Calculated properties

hexagonal CeNi$_{2}$Al$_{3}$ in P6/mmm
functional: rev-vdW-DF2
cell parameter a: 5.266 Å
lattice constant c: 4.022 Å
measured: a = 5.329, c = 4.052 Å (polycrystal, powder X-ray diffraction)

kotoite-type Ni$_{3}$(BO$_{3}$)$_{2}$
functional: PBE+U
cell parameter a: 4.521 Å
length of lattice vector b: 5.497 Å
lattice constant c: 8.445 Å
measured: a = 4.459, b = 5.396, c = 8.297 Å (diffraction, on the paper's own axes)

Nb5Ga3 in I4/mcm
functional: vdW-DF2
cell parameter a: 10.546 Å
lattice constant c: 5.208 Å
measured: a = 10.301, c = 5.06 Å (diffraction)

rock-salt YSb in Fm$\bar{3}$m
functional: SCAN
cell parameter a: 6.198 Å
measured: a = 6.165 Å (NaCl type)

monoclinic InCl$_{3}$ in C2/m
functional: PBE+D3
cell parameter a: 6.466 Å
length of lattice vector b: 11.183 Å
lattice constant c: 6.351 Å
angle β between lattice vectors a and c: 109.39 degrees
measured: a = 6.415, b = 11.09, c = 6.292 Å (229.99 K, X-ray diffraction, on the paper's own axes)

orthorhombic CsCdAuS$_{2}$ in Cmme
functional: r2SCAN+D4
cell parameter a: 6.595 Å
length of lattice vector b: 14.033 Å
lattice constant c: 6.080 Å
measured: a = 6.583, b = 14.055, c = 6.037 Å (diffraction, on the paper's own axes)

orthoferrite TmFeO$_{3}$
functional: DFT (PBEsol)
cell parameter a: 5.562 Å
length of lattice vector b: 7.458 Å
lattice constant c: 5.135 Å
measured: a = 5.576, b = 7.584, c = 5.251 Å (diffraction, on the paper's own axes)

Sb5O7I in P21/c
functional: DFT-LDA
cell parameter a: 6.601 Å
length of lattice vector b: 12.308 Å
lattice constant c: 13.157 Å
angle β between lattice vectors a and c: 121.38 degrees

orthorhombic K$_{2}$CuNbS$_{4}$ in Fddd
functional: hybrid DFT (HSE06)
cell parameter a: 5.580 Å
length of lattice vector b: 13.349 Å
lattice constant c: 23.421 Å
measured: a = 5.585, b = 13.132, c = 23.126 Å (diffraction, on the paper's own axes)

Cs2Sb in Pnma
functional: revPBE+D3
cell parameter a: 16.090 Å
length of lattice vector b: 6.380 Å
lattice constant c: 11.275 Å
measured: a = 15.985, b = 6.319, c = 10.995 Å (diffraction, on the paper's own axes)

defect chalcopyrite CdGa$_{2}$S$_{4}$ in I$\bar{4}$
functional: rev-vdW-DF2
cell parameter a: 5.556 Å
lattice constant c: 10.262 Å
measured: a = 5.577, c = 10.08 Å (defect chalcopyrite, 298 K)

orthorhombic PrNi in Cmcm
functional: r2SCAN+D3
cell parameter a: 3.823 Å
length of lattice vector b: 10.566 Å
lattice constant c: 4.312 Å
measured: a = 3.831, b = 10.543, c = 4.369 Å (diffraction, on the paper's own axes)

rhombohedral Na$_{2}$Mg(CO$_{3}$)$_{2}$ in R$\bar{3}$
functional: BLYP
cell parameter a: 5.010 Å
lattice constant c: 16.849 Å
measured: a = 4.946, c = 16.422 Å (diffraction)

berthierite (FeSb$_{2}$S$_{4}$) in Pnma
functional: r2SCAN+rVV10
cell parameter a: 11.452 Å
length of lattice vector b: 3.747 Å
lattice constant c: 14.103 Å
measured: a = 11.423, b = 3.765, c = 14.174 Å (diffraction, on the paper's own axes)

klockmannite CuSe
functional: DFT (r2SCAN)
cell parameter a: 3.991 Å
lattice constant c: 17.355 Å
measured: a = 3.93, c = 17.22 Å (klockmannite)

α-GeTe in R3m
functional: B3LYP
remark: it relaxed far from the starting structure
cell parameter a: 4.034 Å
lattice constant c: 29.512 Å
measured: a = 4.173, c = 10.691 Å (300 K, diffraction)

rock-salt LaSb
functional: vdW-DF3-opt2
cell parameter a: 6.496 Å
measured: a = 6.48 Å (NaCl type (B1))

beta-SeCl$_{4}$
functional: r2SCAN+D4
cell parameter a: 16.418 Å
length of lattice vector b: 10.009 Å
lattice constant c: 14.770 Å
angle β between lattice vectors a and c: 116.79 degrees

orthorhombic BaSn$_{2}$S$_{5}$ in Pccn
functional: DFT-LDA
cell parameter a: 6.601 Å
length of lattice vector b: 10.532 Å
lattice constant c: 10.995 Å
measured: a = 6.674, b = 10.607, c = 11.394 Å (293 K, diffraction, on the paper's own axes)

Bi2Mo3O12 in P21/c
functional: r2SCAN0
cell parameter a: 7.671 Å
length of lattice vector b: 11.437 Å
lattice constant c: 11.978 Å
angle β between lattice vectors a and c: 114.84 degrees

orthorhombic TlTaS$_{3}$ in Pnma
functional: DFT (r2SCAN)
cell parameter a: 9.343 Å
length of lattice vector b: 3.524 Å
lattice constant c: 14.469 Å
measured: a = 9.228, b = 3.503, c = 14.209 Å (diffraction, on the paper's own axes)

Yb-211 (BaYb$_{2}$CuO$_{5}$)
functional: r2SCAN+rVV10
cell parameter a: 11.984 Å
length of lattice vector b: 5.578 Å
lattice constant c: 7.038 Å
measured: a = 12.065, b = 5.615, c = 7.057 Å (diffraction, on the paper's own axes)

tetragonal CsAuBr3 perovskite in I4/mmm
functional: r2SCANh
cell parameter a: 7.832 Å
lattice constant c: 11.493 Å
measured: a = 7.787 Å (tetragonal distorted perovskite, single crystal, 298 K, single-crystal X-ray diffraction)

chalcopyrite CdSiAs$_{2}$ in I$\bar{4}$2d
functional: r2SCAN+D4
cell parameter a: 5.897 Å
lattice constant c: 10.889 Å
measured: a = 5.885, c = 10.881 Å (chalcopyrite, 298 K)

chalcopyrite CuFeS$_{2}$
functional: PBE0
cell parameter a: 5.325 Å
lattice constant c: 10.508 Å
measured: a = 5.281, c = 10.401 Å (chalcopyrite)

tetragonal Zr$_{2}$Ag in I4/mmm
functional: DFT (PBE)
cell parameter a: 3.257 Å
lattice constant c: 12.147 Å
measured: a = 3.246, c = 12.004 Å (diffraction)

B11 TiAg in P4/nmm
functional: AM05
cell parameter a: 2.874 Å
lattice constant c: 8.046 Å
measured: a = 2.903 Å

half-Heusler LuPtBi
functional: optB86b-vdW
cell parameter a: 6.625 Å
measured: a = 6.578 Å (single crystal, X-ray diffraction)

A-type Pr$_{2}$O$_{3}$
functional: SCAN
cell parameter a: 3.879 Å
lattice constant c: 6.060 Å
measured: a = 3.85, c = 6 Å (powder X-ray diffraction)

orthorhombic Ba$_{2}$GdInSe$_{5}$ in Cmc2$_{1}$
functional: hybrid DFT (HSE06)
cell parameter a: 4.296 Å
length of lattice vector b: 19.084 Å
lattice constant c: 13.437 Å
measured: a = 4.269, b = 18.79, c = 13.269 Å (153 K, diffraction, on the paper's own axes)

orthorhombic AgNbO$_{3}$ in Pbcm
functional: revPBE
cell parameter a: 5.737 Å
length of lattice vector b: 5.793 Å
lattice constant c: 15.698 Å
measured: a = 5.546, b = 5.603, c = 15.636 Å (292 K, diffraction, on the paper's own axes)

mullite-type BiMn$_{2}$O$_{5}$
functional: PBE+D3
cell parameter a: 7.502 Å
length of lattice vector b: 8.589 Å
lattice constant c: 5.737 Å
measured: a = 7.54, b = 8.534, c = 5.766 Å (diffraction, on the paper's own axes)